Calculated properties

We ran HSE on cubic perovskite AgMgF3 (Pm-3m) and found that its computed band gap is 4.09 eV.
We ran GGA-PBEsol on Hf2FePt3 (R-3m) and found that its net moment is 0.31 μB/atom.
We ran vdW-DF-cx on cubic barium titanate (Pm-3m) (+1% [110] uniaxial strain) and found that its volume is 12.7 Å³/atom. As measured, unstrained BaTiO3 (Pm-3m) has a volume of 12.86 Å³/atom (diffraction).
We ran SCC-DFTB (tight binding) on hcp silver (under biaxial strain of +1.5% in the (0001) plane) (remark: without LO-TO splitting) and found that its top optical phonon is 103 cm-1.
We ran r²SCAN on InBeN (Cmce) and found that its volume is 13.4 Å³/atom.
When a 2D slab of Bi2SeTe2 is calculated with GGA-PBEsol, the computed band gap is 0.82 eV.
When Zr4Ir7Co (C2/m) is calculated with PET-OMat-S (machine-learned potential), the volume is 16.6 Å³/atom.
When rock-salt TaC (Fm-3m) is calculated with PET-OMat-S (machine-learned potential), the bulk modulus is 323 GPa. As measured, TaC (Fm-3m) has a bulk modulus of 330 GPa (298 K, isothermal).